Simulation summary

HSE06 hybrid DFT predicts that zinc-blende SrO (F-43m) has a volume per atom of 21.8 Å^3/atom. Measurements on SrO (Fm-3m) find a volume of 17.19 Å³/atom (298 K, diffraction).
HSE06 hybrid DFT gives TlLa2MgN (P4/mmm) a density of states within about 0.2 eV of the Fermi energy of 0.200 states/eV per atom, a G_VRH of 47.43 GPa, a VRH Young's modulus of 117.0 GPa, an elastic modulus C11 of 146.9 GPa, an elastic modulus C12 of 29.26 GPa and an elastic modulus C13 of 53.86 GPa.
DFT (PBEsol) gives Al2In2PAs3 (P-4m2) a B0 of 67 GPa.
SCAN predicts that InYS2 (R3m) has a computed energy band gap of 1.27 eV.
r2SCAN meta-GGA predicts that SnZrO4 (Cmmm) (at 4 GPa) has a lowest zone-center optical phonon frequency (negative if imaginary) of 106.3 cm⁻¹.
PET-OMat-S (machine-learned potential) predicts that Co3Fe2MnSi6 (C2/m) has a formation enthalpy of -0.46 eV atom⁻¹.
BEEF-vdW gives WTiSSe3 (P3m1) a volume per atom of 22.1 Å^3/atom.
HISS gives RuPbTeO6 (P312) (-1% biaxial strain in the (0001) plane) a computed energy band gap of 2.87 eV.
r2SCAN meta-GGA predicts that ZnLa2Mg (P4/mmm) has a density of states within about 0.2 eV of the Fermi energy of 0.883 states/eV per atom, a mean Fermi velocity ⟨vF⟩ of 3.194 10⁵ m/s, a ħω_p (directional average) of 3.465 eV, an in-plane Drude plasma frequency of 3.207 eV, an intraband plasma energy for polarisation parallel to the c axis of 3.929 eV and a bulk resistivity × MFP, directional mean of 18.17 10⁻¹⁶ Ω m².
r²SCAN+D3(BJ) gives CeNI (P4/nmm) a lowest zone-center optical phonon frequency (negative if imaginary) of 59.04 cm⁻¹.
r2SCAN meta-GGA predicts that Ge5Si3C2 (R3m) has a lowest zone-center optical phonon frequency (negative if imaginary) of 59.79 cm⁻¹.
DFT (PBEsol) gives Ta2O5 (Pmmn) (remark: doubtful: two programs disagree under PBEsol) an orientation-averaged phonon thermal conductivity at room temperature of 11.47 W/(m K) and a κl,avg (300 K, no isotope scattering) of 11.48 W/(m K). Measurements on Ta2O5 (phase not stated) find a thermal conductivity of 0.12 W/(m K) (cross-plane, 0.5-2.0 um sputtered film on silicon).